Computed values

Calculations on InSiS3 in P-31m, no. 162 with DFT-HSE06 yield a calculated bandgap of 2.6 eV.
With DFT-HSE06, we obtain for Cu2NiSiO5 in C2/m, no. 12 a mean free path above which phonons carry half of the heat at 300 K (Boltzmann transport, HSE06) of 51.0 nm and a fractional four-phonon scattering rate Γ4/Γ_tot of heat-carrying phonons at 300 K from the HSE06 Boltzmann transport equation (BTE) of 15.4 %.
With DFT-r2SCAN, we obtain for MgRu2O6 in P42/mnm, no. 136 a rigidity modulus of 86 GPa and a Young's modulus (Y) of 226 GPa.
With r²SCAN, at 300 K with vibrations, we obtain for Nb3Te4 in P63/m, no. 176 a r2SCAN volume at 300 K including vibrational effects of 26.73 Å^3/atom. Measurements on Nb3Te4 (P63/m) find a volume of 25.69 Å³/atom (diffraction).
With DFT-r2SCAN, we obtain for Nb2Rh in P42/mnm, no. 136 a proportion of the positive part of the thermal expansion coefficient α at 300 K cancelled by phonons with Grüneisen parameter γ < 0, from the r2SCAN functional of 0.00 %, an orientationally averaged coefficient of linear thermal expansion αL at 300 K from fully quasiharmonic r²SCAN calculations of 7.4 ppm/°C and a CTE-mismatch stress per kelvin on a Si substrate (r2SCAN CTE) of 1.55 MPa/K.
With DFT-r2SCAN, we obtain for HfTi2Sb in P42/mmc, no. 131 a bulk modulus B0 of 114 GPa.
Calculations on GaAs with r²SCANh yield a static dielectric constant ε0 of 13. In experiments on it, the static permittivity is 13.1 (zincblende, 298 K).
Calculations on CaAl2O4 in P63, no. 173 with DFT-r2SCAN yield a volume per atom of 13 Å^3/atom. Experiment gives CaAl2O4 (P21/c) a volume of 12.73 Å³/atom (diffraction).
Calculations on ErFe2Al in P63/mmc, no. 194 with DFT-r2SCAN yield a rigidity modulus of 51 GPa and a Young's modulus (Y) of 130 GPa.
Calculations on Ba2AuIn5 in Cmcm with DFT-r2SCAN yield a calculated bandgap of 0.0 eV.
With full matrix elements in PBEsol, on HSE06's bands, we obtain for Ca4ZnO5 in I4, no. 79 an electron mobility calculated with full electron–phonon matrix elements of 72 cm²/(V s).
With r²SCAN, from the elastic constants, we obtain for MgZnS2 in P-4m2, no. 115 a longitudinal sound velocity vl (polycrystalline average) of 5.85 km s⁻¹, a S-wave velocity VS of the polycrystalline aggregate of 2.96 km s⁻¹ and a ΘD (elastic) of 353 K.